Simulation summary

We ran optB88-vdW on hexagonal WSSe (P-6m2) (P = 1 GPa) and found that its theoretical minimum direct energy gap is 1.026 eV. Measurements on WSSe (alloy, P63/mmc) find an optical gap of 1.77 eV (1 layer, micro-photoluminescence peak).
When tetragonal Hf2SrBaO6 (P4/mmm) is calculated with SevenNet-0 (machine-learned potential), the volume is 14.5 Å³/atom.
We ran PBE on monoclinic AlGa2InAs4 (Cm) (uniaxially strained by -1.5% along [001]) and found that its effective mass of electrons is 0.05 mₑ.
When monoclinic NiVLi2S4 (C2/m) is calculated with PBEsol, the formation energy is -0.92 eV atom⁻¹.